brezinaite (Cr3S4): calculated and measured properties

Density
- calculated, GGA-PBE: 3.981 g/cm³
- calculated, r2SCAN+rVV10: 4.07 g/cm³
- calculated, r²SCAN: 4.03 g/cm³
- expt.: 4.12 g/cm³ (brezinaite)
- expt.: 4.16 g/cm³
- expt.: 4.158 g/cm³ (x-ray)

Formation energy
- calculated, r2SCAN+rVV10: -1.027 eV/atom
- calculated, r²SCAN: -1.019 eV/atom
- calculated, GGA-PBE: -0.708 eV/atom
- expt.: -599.2 kJ/mol, or -0.8872 eV/atom (formation enthalpy, brezinaite, 298.15 K)

Volume
- calculated, PET-OMat-S (machine-learned potential): 16.48 Å³/atom
- calculated, PW91: 17.26 Å³/atom
- calculated, r²SCAN: 16.73 Å³/atom
- calculated, r2SCAN+rVV10: 16.58 Å³/atom
- calculated, GGA-PBE: 15.98 Å³/atom
- expt.: 15.71 Å³/atom (diffraction)